r2SCAN predicts that a Na substitutional on Ba in rhombohedral TaBiBa2O6 (1/6 substitution) has a unit-cell parameter a of 6.024 Å, a c-axis lattice parameter of 14.66 Å, a ⟨d⟩ from the doped site to its 3 NNs of 2.511 Å and a relative change in volume per atom of -2.881 %. PBEsol predicts that hexagonal Al3FeTi2 [P63/mmc, hexagonal] has a unit-cell parameter a of 5.040 Å, a c-axis lattice parameter of 7.910 Å, a density of 4.439 g/cm³, a mean nearest-neighbor separation of 2.577 Å and a smallest interatomic separation of 2.453 Å. r2SCAN gives a Hg substitutional on Cu in stannite ZnCu2SiTe4 (doped with 25% mercury) a unit-cell parameter a of 6.128 Å, a c-axis lattice parameter of 11.98 Å, a ⟨d⟩ from the doped site to its 4 NNs of 2.809 Å and a relative change in volume per atom of 5.741 %. r2SCAN predicts that an Ag substitutional on Ge (site 1 of 3) in trigonal IrGe4 [P3121, trigonal] (1/24 substitution) has a unit-cell parameter a of 6.228 Å, a c-axis lattice parameter of 7.830 Å, a ⟨d⟩ from the doped site to its 9 NNs of 2.823 Å and a relative change in volume per atom of 0.229 %. rVV10 gives a Zn substitutional on Fe (site 1 of 2) in triclinic FeCl3 [P1, triclinic] (1/8 substitution) a unit-cell parameter a of 3.684 Å, a unit cell dimension b of 6.719 Å, a c-axis lattice parameter of 9.200 Å, a ⟨d⟩ from the doped site to its 4 NNs of 2.324 Å and a relative change in volume per atom of -0.758 %. r2SCAN+D3(BJ) predicts that a Mn substitutional on In (site 2 of 2) in triclinic In2Te5 [P1, triclinic] (1/8 substitution) has a unit-cell parameter a of 4.333 Å, a unit cell dimension b of 8.488 Å, a c-axis lattice parameter of 13.66 Å, a ⟨d⟩ from the doped site to its 4 NNs of 2.757 Å and a relative change in volume per atom of -1.236 %. r2SCAN gives Ca4InSb [P4/mmm] a unit-cell parameter a of 5.345 Å, a c-axis lattice parameter of 7.525 Å, a density of 3.066 g/cm³, a mean nearest-neighbor separation of 3.242 Å and a smallest interatomic separation of 3.228 Å. r2SCAN gives a Mn substitutional on Ge (site 1 of 2) in trigonal Pd2Ge [P31m, trigonal] (1/9 substitution) a unit-cell parameter a of 6.829 Å, a c-axis lattice parameter of 3.355 Å, a ⟨d⟩ from the doped site to its 9 NNs of 2.608 Å and a relative change in volume per atom of 0.172 %. r2SCAN gives I substituting for S (site 1 of 6) in CdZn7S6Se2 [Cm] (1 in 12) a unit-cell parameter a of 26.83 Å, a unit cell dimension b of 3.925 Å, a c-axis lattice parameter of 6.797 Å and a relative change in volume per atom of 3.316 %. r2SCAN predicts that a Mo substitutional on vanadium in tetragonal RhVNb2 [P42/mmc, tetragonal] (1/8 substitution) has a unit-cell parameter a of 5.055 Å, a c-axis lattice parameter of 5.003 Å, a ⟨d⟩ from the doped site to its 14 NNs of 2.940 Å and a relative change in volume per atom of 0.359 %. r2SCAN+D3(BJ) predicts that TiS2 [C2/m] has a unit-cell parameter a of 5.895 Å, a unit cell dimension b of 3.403 Å, a c-axis lattice parameter of 11.76 Å, a density of 3.199 g/cm³, a mean nearest-neighbor separation of 2.415 Å and an angle β between the conventional lattice vectors a and c of 99.69 °. In experiments on TiS2 (P-3m1), the density is 3.22 g/cm³ (293 K). r2SCAN gives a Te substitutional on Mo in wolframite-type MoNiO4 (1/4 substitution) (remark: not the ground state) a unit-cell parameter a of 4.579 Å, a unit cell dimension b of 5.640 Å, a c-axis lattice parameter of 4.903 Å, a ⟨d⟩ from the doped site to its 6 NNs of 1.942 Å and a relative change in volume per atom of 0.634 %. r2SCAN gives tetragonal Ag4Sc [I4/m, tetragonal] a unit-cell parameter a of 6.607 Å and a c-axis lattice parameter of 4.064 Å. Experiment gives it a = 6.574, c = 4.069 Å (diffraction). r2SCAN gives a Bi substitutional on Sn in tetragonal SnHgCuAgS4 [I-4, tetragonal] (1/4 substitution) a unit-cell parameter a of 5.761 Å, a c-axis lattice parameter of 11.22 Å, a ⟨d⟩ from the doped site to its 4 NNs of 2.638 Å and a relative change in volume per atom of 1.512 %. r2SCAN gives orthorhombic SnPb3S4 [Pmn21, orthorhombic] a unit-cell parameter a of 11.89 Å, a unit cell dimension b of 6.018 Å and a c-axis lattice parameter of 5.973 Å. r2SCAN predicts that tetragonal Sr2RaF6 [I4/mmm, tetragonal] has a unit-cell parameter a of 4.207 Å and a c-axis lattice parameter of 18.22 Å. r2SCAN gives Mn substituting for In in delafossite AgInO2 [R-3m] (1 in 7) a unit-cell parameter a of 3.263 Å, a c-axis lattice parameter of 18.90 Å, a ⟨d⟩ from the doped site to its 6 NNs of 2.052 Å and a relative change in volume per atom of -2.308 %. r2SCAN predicts that a Mg substitutional on Zn (site 1 of 3) in rhombohedral Zn3HgCd3Te7 [R3m, rhombohedral] (1/9 substitution) has a unit-cell parameter a of 4.511 Å, a c-axis lattice parameter of 77.70 Å, a ⟨d⟩ from the doped site to its 4 NNs of 2.816 Å and a relative change in volume per atom of 0.792 %. r2SCAN gives a Zn substitutional on Ge in trigonal Al3PdZr3Ge2 [P31m, trigonal] (1/6 substitution) a unit-cell parameter a of 6.745 Å, a c-axis lattice parameter of 3.978 Å, a ⟨d⟩ from the doped site to its 9 NNs of 2.745 Å and a relative change in volume per atom of -0.378 %. r2SCAN predicts that orthorhombic AgNi4La2Ge3 [C222, orthorhombic] has a unit-cell parameter a of 5.981 Å, a unit cell dimension b of 6.003 Å and a c-axis lattice parameter of 9.719 Å. r2SCAN gives a Hf substitutional on Y (12-fold site) in cubic Y4O [Pm-3m, cubic] (1/32 substitution) a unit-cell parameter a of 4.949 Å, a ⟨d⟩ from the doped site to its 12 NNs of 3.431 Å and a relative change in volume per atom of -1.012 %. r2SCAN gives a N substitutional on O (3-fold site) in orthorhombic Cu2SrO3 [Cmmm, orthorhombic] (1/18 substitution) a unit-cell parameter a of 3.914 Å, a unit cell dimension b of 11.48 Å, a c-axis lattice parameter of 3.528 Å, a ⟨d⟩ from the doped site to its 3 NNs of 1.887 Å and a relative change in volume per atom of 0.176 %. PBEsol gives a (010)-oriented film of MgCaO2 (approximately 9 Å thick) a unit-cell parameter a of 3.147 Å, a unit cell dimension b of 6.381 Å, a mean nearest-neighbor separation of 2.183 Å and a thickness between the outermost atoms of 6.981 Å. r2SCAN predicts that a Si substitutional on In in orthorhombic In2Pd5Ge [Pbam, orthorhombic] (1/8 substitution) has a unit-cell parameter a of 5.717 Å, a unit cell dimension b of 10.86 Å, a c-axis lattice parameter of 4.141 Å, a ⟨d⟩ from the doped site to its 10 NNs of 2.686 Å and a relative change in volume per atom of -0.815 %. r2SCAN gives trigonal Zn3HgSTe3 [P3m1, trigonal] a unit-cell parameter a of 4.269 Å and a c-axis lattice parameter of 14.12 Å. r2SCAN predicts that a Sn substitutional on In in hexagonal In3Rh2Sc3 [P-62m, hexagonal] (1/9 substitution) has a unit-cell parameter a of 7.445 Å, a c-axis lattice parameter of 3.288 Å, a ⟨d⟩ from the doped site to its 12 NNs of 3.102 Å and a relative change in volume per atom of 0.049 %. r2SCAN predicts that tetragonal AuNbHf [P4/nmm, tetragonal] has a unit-cell parameter a of 3.452 Å and a c-axis lattice parameter of 9.459 Å. PBEsol gives tetragonal Co2PrB2 [I4/mmm, tetragonal] a unit-cell parameter a of 3.528 Å, a c-axis lattice parameter of 9.552 Å, a density of 7.834 g/cm³, a mean nearest-neighbor separation of 2.167 Å and a smallest interatomic separation of 1.983 Å. Experiment gives it a = 3.6, c = 9.946 Å (body-centred tetragonal, polycrystal, XRD Rietveld refinement). r2SCAN predicts that an In substitutional on Ru (site 1 of 2) in orthorhombic Ru3Ba4O10 [Cmce, orthorhombic] (1/6 substitution) has a unit-cell parameter a of 5.837 Å, a unit cell dimension b of 13.24 Å, a c-axis lattice parameter of 13.38 Å, a ⟨d⟩ from the doped site to its 6 NNs of 2.160 Å and a relative change in volume per atom of 2.860 %. r2SCAN gives a Te substitutional on Sb in monoclinic Al5As3Sb2 [Cm, monoclinic] (1/6 substitution) a unit-cell parameter a of 7.198 Å, a unit cell dimension b of 20.77 Å, a c-axis lattice parameter of 4.155 Å, a ⟨d⟩ from the doped site to its 4 NNs of 2.736 Å and a relative change in volume per atom of -0.229 %. r2SCAN predicts that an As substitutional on Si (site 5 of 8) in trigonal Ge3Si8C [P3m1, trigonal] (1/32 substitution) has a unit-cell parameter a of 3.787 Å, a c-axis lattice parameter of 18.54 Å, a ⟨d⟩ from the doped site to its 4 NNs of 2.433 Å and a relative change in volume per atom of 0.155 %. r2SCAN predicts that Pd substituting for Hf in AlB2-type HfB2 [P6/mmm] (1 in 8) has a unit-cell parameter a of 3.129 Å, a c-axis lattice parameter of 3.483 Å, a ⟨d⟩ from the doped site to its 12 NNs of 2.536 Å and a relative change in volume per atom of -0.139 %.